DFT results

| compound | space group | case | measured | theory | remark | result |
|---|---|---|---|---|---|---|
| rhombohedral AlLaO3 | R-3c, no. 167 | - | band gap 5.6 eV (perovskite) | QSGW | - | computed electronic band gap 6.37 eV |
| hexagonal Ti4GeC2P | P-6m2, no. 187 | - | - | LAK | - | formation energy -0.94 eV per atom |
| trigonal ZrPt2S4Te2 | P3m1, no. 156 | fixed Hf2ZrS4Te2 cell | - | rVV10 | without LO-TO splitting | top zone-centre optical mode 298 1/cm |
| tetragonal ZnAgAu2 | P4/mmm, no. 123 | at 3 GPa | - | MS-B86bl | - | computed electronic band gap 0.00 eV |
| Ti3WCu2 | P4/mmm | - | - | BLYP | - | formation energy -0.08 eV per atom |
| monoclinic PNO | Cc, no. 9 | - | - | G0W0+BSE | - | lowest direct exciton binding energy 1.688 eV; optical gap (lowest bright exciton) 6.850 eV; refractive index at λ = 589 nm from the Bethe–Salpeter equation 1.773 |
| cubic ZrMnF6 | - | ε_biax = +1% in the (001) plane | - | PBE0 | - | magnetic moment per atom 0.62 Bohr magnetons per atom |
| tetragonal FeO2 | P42nm, no. 102 | ε_[100] = +1.6%, uniaxial | - | PBEsol+DMFT | - | largest paramagnetic-state d-shell local moment at long times 1.988 Bohr magnetons; highest instantaneous on-site magnetic moment of the d electrons 2.421 Bohr magnetons; ratio of the quasiparticle effective mass to the band mass 4.667 |
| monoclinic Cd3LiTlO4 | Cm, no. 8 | fixed CsLiCd3O4 cell | - | HSE06 hybrid DFT | - | computed electronic band gap 2.32 eV |
| orthorhombic MgSO4 | Pmn21, no. 31 | - | MgSO4 (Cmcm): bulk modulus 64.11 GPa (neutron powder diffraction to 6.4 GPa at room temperature) | GGA-PBEsol | - | K0 78 GPa |
| orthorhombic Zn5S2Se3 | Imm2, no. 44 | - | - | MACE-MPA-0 (machine-learned potential) | - | average volume per atom 22.3 Å³/atom |
| BaSrSn2Te4 | P2/m | - | - | HSE06 hybrid DFT | - | computed electronic band gap 1.69 eV |
| monoclinic Sr2LiNa3O4 | Cm, no. 8 | (100) biaxial strain, ε∥ = +2%, ε⊥ = 0 | - | GGA-PBEsol | - | strain-induced change in total energy 5.700 meV per atom; mean biaxial stress (tension positive) 3.019 GPa |
| tetragonal Zr3CuN4 | I4/mmm, no. 139 | - | - | GGA-PBEsol | - | near-Fermi-level density of states (DOS, window half-width ≈ 0.2 eV) 0.281 states/eV per atom; modulus of rigidity (Hill average) 122.5 GPa; aggregate Young's modulus Y (VRH) 314.4 GPa; C11 443.7 GPa; C12 199.6 GPa; C13 135.4 GPa |
| monoclinic AgNCO | P21/m, no. 11 | (001) biaxial strain, ε∥ = +2%, ε⊥ = 0 | - | r2SCAN+D3(BJ) | - | strain-induced change in total energy 1.595 meV per atom; mean biaxial stress (tension positive) 0.845 GPa |
| NiSi | Pmmn | - | - | PBEsol+DMFT | - | largest paramagnetic-state d-shell local moment at long times 0.000 Bohr magnetons; highest instantaneous on-site magnetic moment of the d electrons 0.968 Bohr magnetons; ratio of the quasiparticle effective mass to the band mass 1.112 |
| Li2HgGeS2Se2 | C2 | - | - | PET-OMAD-S (machine-learned potential) | - | formation energy -0.70 eV per atom |
| trigonal ZnVCaF6 | P312, no. 149 | ε_biax = +1.2% in the (0001) plane | - | r2SCAN meta-GGA | - | magnetic moment per atom 0.33 Bohr magnetons per atom |
| orthorhombic TaBe | Cmcm, no. 63 | - | - | SCAN | - | average volume per atom 12.8 Å³/atom |
| cubic NiCuScY | F-43m, no. 216 | - | - | PBEsol+DMFT | - | largest paramagnetic-state d-shell local moment at long times 0.072 Bohr magnetons; highest instantaneous on-site magnetic moment of the d electrons 1.013 Bohr magnetons; ratio of the quasiparticle effective mass to the band mass 1.102 |
| tetragonal MgSeO4 | I-4, no. 82 | - | - | GGA-PBEsol | - | static dielectric constant 3.8 |
| tetragonal Pb2ZnZr | P4/mmm, no. 123 | at 1.5 GPa | - | GGA-PBEsol | - | near-Fermi-level density of states (DOS, window half-width ≈ 0.2 eV) 0.660 states/eV per atom |
| monoclinic MoOBr2I2 | C2/m, no. 12 | ε_biax = +0.75% in the (001) plane | - | DFT-LDA | - | lowest Γ-point phonon frequency excluding acoustic modes (imaginary reported as negative) 41.88 1/cm |
| monoclinic Lu4Se5S | Pm, no. 6 | - | - | AM05 | doubtful: it includes the strain energy of another functional's geometry | formation energy -1.76 eV per atom |
| monoclinic MgSe2 | C2/m, no. 12 | - | - | HSE06 hybrid DFT | doubtful: it includes the strain energy of another functional's geometry | formation energy -0.84 eV per atom |
| monoclinic LiSO3F | C2/m, no. 12 | ε_biax = -0.75% in the (001) plane | LiSO3F (C2/m): a = 8.54, b = 7.62, c = 4.98 Å (crystal structure determination, on the paper's own axes) | r2SCAN+D3(BJ) | - | cell parameter a 8.378 angstrom; unit-cell parameter b 7.419 angstrom; unit cell dimension c 4.703 angstrom; calculated density 2.410 g cm⁻³; mean distance to the closest neighbouring atom 1.536 angstrom; shortest center-to-vertex distance in the F coordination polyhedron 1.570 angstrom |
| orthorhombic Ba4PCl5 | Immm, no. 71 | - | - | DFT-LDA | - | harmonic mean of the directional hole effective masses 2.433 m_e |
| tetragonal Ag5Fe4 | I4/mmm, no. 139 | - | - | HSE06 hybrid DFT | doubtful: it relaxed to a cell whose proportions differ from the given one's by over 8% | formation energy 0.18 eV per atom |
| tetragonal InCd2KSe4 | I-42m, no. 121 | (001) biaxial strain, ε∥ = +3%, ε⊥ = 0 | - | r2SCAN meta-GGA | without LO-TO splitting | top zone-centre optical mode 201 1/cm |
| triclinic Sc2Hg2Ag2TeS5 | P1, no. 1 | - | - | HSE06 hybrid DFT | without LO-TO splitting | top zone-centre optical mode 359 1/cm |
| orthorhombic TiZr2HfN2 | Amm2, no. 38 | - | - | LAK | doubtful: it includes the strain energy of another functional's geometry | formation energy -1.28 eV per atom |
| orthorhombic AlGa3BAs5 | Imm2, no. 44 | - | - | rev-vdW-DF2 | - | formation energy -0.17 eV per atom |